Simulation summary

Formula, Space group, Case, Method, Volume [Å³/atom], experiment
calcium copper germanide CaCuGe, P4/nmm, -, DFT-PBEsol, 19, CaCuGe (Pna21): volume 19.46 Å³/atom (diffraction)
Br2 Cs3 F1, P3̄m1, -, BLYP, 45, -
S1 Se1 Sn2 Te2, P3m1, +2% biaxial strain in the (0001) plane, optB86b-vdW, 28, -
barium copper silicide BaCu₃Si, R3m, -, DFT-HSE06, 20, -